Calculations on Pb3SiO [Pm-3m, #221] with MACE-MPA-0 (machine-learned potential) yield a volume of 25 A^3/atom.
In experiments on unstrained TaS2 (Fmm2), the volume is 35.06 Å³/atom (diffraction). Calculations on 3R-tantalum(IV) sulfide [R3m, #160] (-0.5% isotropic strain within the (0001) plane) with DFT (LDA) yield a volume of 18 A^3/atom.
When Cs2UO2Cl4 (C2/m) is measured, the volume is 28.58 Å³/atom (100 K, diffraction). Calculations on dicesium uranyl tetrachloride (Cs2UO2Cl4) [C2/m, #12] with DFT-r2SCAN yield a volume of 30 A^3/atom.
Calculations on zinc aluminum tin oxide (ZnAl2SnO6) [R3, #146] (R3-type order, 23% pairs of dissimilar atoms) with DFT-HSE06 yield a volume of 10 A^3/atom.